DFT results

At the PET-OMAD-S (machine-learned potential) level, In2BP2As (I-4m2) shows an E_form of 0.08 eV/atom.

In experiments on VAl3 (I4/mmm), the formation enthalpy is -111 kJ/mol (at 298 K, by calorimetry). According to DFT (LDA), D022 vanadium trialuminide has an E_form of -0.29 eV/atom.

According to DFT-PBEsol, ordered Sc0.5In0.5N (R3m, no. 160) has an E_form of -0.88 eV/atom.

According to SevenNet-0 (machine-learned potential), ordered Ge0.5Si0.5C (R3m, no. 160) has an E_form of 0.40 eV/atom.

According to DFT-PBEsol, MoNiAl2 (Fm-3m, no. 225) has an E_form of -0.21 eV/atom.

According to PW91, BaCu2S2 (I4/mmm) has an E_form of -1.04 eV/atom.

According to rSCAN, Hf2Ge (I4/mcm, no. 140) (remark: doubtful: it includes the strain energy of another functional's geometry) has an E_form of -0.72 eV/atom.

According to DFT-PBE, CsN2 (I4/mmm, no. 139) (remark: doubtful: it includes the strain energy of another functional's geometry) has an E_form of -0.15 eV/atom.

At the MACE-MPA-0 (machine-learned potential) level, Ta2WN3 (P-6, no. 174) shows an E_form of -0.71 eV/atom.

At the DFT-PBEsol level, Hf2TiN3 (P-3m1, no. 164) shows an E_form of -1.87 eV/atom.

At the DFT-PBEsol level, HfTaCN (P4/mmm, no. 123) shows an E_form of -1.23 eV/atom.

According to DFT-PBEsol, ZrWC2 (P-6m2) has an E_form of -0.47 eV/atom.